compound & space group & case & theory & remark & result & expt. \\
\hline
Zn$_{5}$MgS$_{4}$Se$_{2}$ & No. 156 & biaxially strained by +1% in the (0001) plane & r2SCAN & without LO-TO splitting & highest zone-center phonon 388 cm-1 & - \\
In4GaPSb4 & R3m & - & optB86b-vdW & - & density of states within about 0.2 eV of the Fermi level 0.051 states/eV per atom & - \\
L12 TiAl3 & Pm-3m & +0.5% biaxial strain in the (001) plane & EAM (force field) & - & volume 16.7 Å³/atom & - \\
HfRu3N4 & Pm-3m & - & PET-OMat-S (machine-learned potential) & - & shear modulus (Hill average) 31.17 GPa; Young's modulus (Hill average) 90.17 GPa; elastic constant C11 450.5 GPa; elastic constant C12 194.7 GPa; elastic constant C44 5.03 GPa; Poisson's ratio (Hill average) 0.446 & - \\
AlCu$_{2}$Ni & No. 123 & - & r2SCAN & - & formation energy -0.29 eV/atom & - \\
BeLiP & No. 216 & - & LDA & - & formation energy -0.53 eV/atom & - \\
SnGe$_{3}$Se$_{2}$Te$_{2}$ & No. 160 & - & N12 & - & calculated smallest direct gap 0.516 eV & - \\
wolframite-type gallium tantalate & No. 13 & biaxially strained by -2.4% in the (001) plane & HSE06 & - & calculated smallest direct gap 5.431 eV; energy relative to the unstrained cell 15.53 meV/atom; mean in-plane stress, positive in tension -10.15 GPa & - \\
GaRbSbH & No. 156 & - & PBEsol & - & lowest optical phonon at the zone centre (negative if imaginary) 72.79 cm⁻¹ & - \\
MgVO3 & Cmcm & - & PBEsol & - & shear modulus (Hill average) 34.61 GPa; Young's modulus (Hill average) 94.41 GPa; largest spin moment on one atom 0.754 μB; Poisson's ratio (Hill average) 0.364; longitudinal speed of sound in a polycrystal 7.400 km/s; transverse speed of sound in a polycrystal 3.423 km/s & - \\
Co$_{2}$LaB$_{2}$ & No. 70 & lattice parameters set to YCo$_{2}$B$_{2}$ values & WC & - & density of states within about 0.2 eV of the Fermi level 0.435 states/eV per atom & - \\
AgCu & Pm-3m & - & HSE06 & - & formation energy 0.09 eV/atom & - \\
Bi$_{6}$Y$_{3}$Lu$_{2}$La & No. 12 & - & PBEsol & - & formation energy -0.90 eV/atom & - \\
KHBrI & P1 & - & r2SCAN & - & static dielectric constant 5.7 & - \\
BAl$_{4}$As$_{4}$Sb & No. 119 & applied [100]–[001] shear of +4.5% & vdW-DF2 & - & lowest optical phonon at the zone centre (negative if imaginary) 59.13 cm⁻¹ & - \\
CrY$_{2}$N & No. 12 & - & r2SCAN & - & density of states within about 0.4 eV of the Fermi level 0.531 states/eV per atom; spin polarisation near the Fermi level 4.26 %; largest spin moment on one atom 4.171 μB & - \\
GaB3As3Sb & Cm & - & PET-OMat-S (machine-learned potential) & - & volume 17.3 Å³/atom & - \\
CoPt3Al4 & R3 & at 1.5 GPa & r2SCAN & - & volume 13.8 Å³/atom & - \\
Ge3Si5 & P-4m2 & +2.4% biaxial strain in the (110) plane & TASK & - & calculated band gap 0.62 eV & - \\
HgZn$_{3}$Se$_{4}$ & No. 215 & - & PBEsol & - & volume 23.9 Å³/atom & - \\
La$_{2}$SrS$_{2}$H$_{4}$ & No. 139 & - & PBEsol & - & bulk modulus 67 GPa & - \\
ScLiCl$_{4}$ & No. 10 & - & rVV10 & doubtful & hole mass (harmonic mean over directions) 1.464 m_e & - \\
PbSi$_{5}$ & No. 12 & - & PBEsol & without LO-TO splitting & highest zone-center phonon 490 cm-1 & - \\
barium molybdate (BaMoO$_{4}$) & No. 63 & - & PBEsol & - & volume 18.7 Å³/atom & BaMoO4 (I41/a): volume 16.67 Å³/atom (298 K, diffraction) \\